Task: estimate the vdW-DF-cx result for rock-salt YSb.
Answer: elastic stiffness constant C33 166 GPa, elastic stiffness constant C44 23.3 GPa and elastic stiffness constant C66 23.3 GPa

Task: estimate the PBE+U result for Mn2CaO4 marokite.
Answer: calculated Eg 2.20 eV

Q: What does r²SCAN+D3 give for FeSiO3 (Pbca) (remark: D3 may have made this false)?
A: The spin contribution to the Fe magnetic moment is 3.46 μB.

Task: estimate the MS2 result for orthorhombic GaYBa2Te5 (Cmc21).
Answer: cell volume per atom 35.7 Å^3/atom
Experimentally, it has a volume of 34.73 Å³/atom (153 K, diffraction).

Task: estimate the r²SCAN result for NiO (Fm-3m).
Answer: calculated smallest direct gap 2.62 eV
Experiment gives NiO (R-3m) a band gap of 4.0 eV (powder, O K-edge x-ray emission and absorption).

Task: estimate the r²SCAN+D3 result for CsCl-type OsTi.
Answer: lattice parameter along the a axis 3.067 Å
Measurements on it find a = 3.07 Å (CsCl type).

Task: estimate the BEEF-vdW result for monoclinic InCdCsTe3 (C2/c).
Answer: cell volume per atom 43.6 Å^3/atom
As measured, it has a volume of 39.58 Å³/atom (293 K, diffraction).

Q: What does vdW-DF3-opt2 give for tetragonal RhTi (P4/mmm)?
A: The cell volume per atom is 14.6 Å^3/atom.
Experiment gives it a volume of 14.60 Å³/atom (diffraction).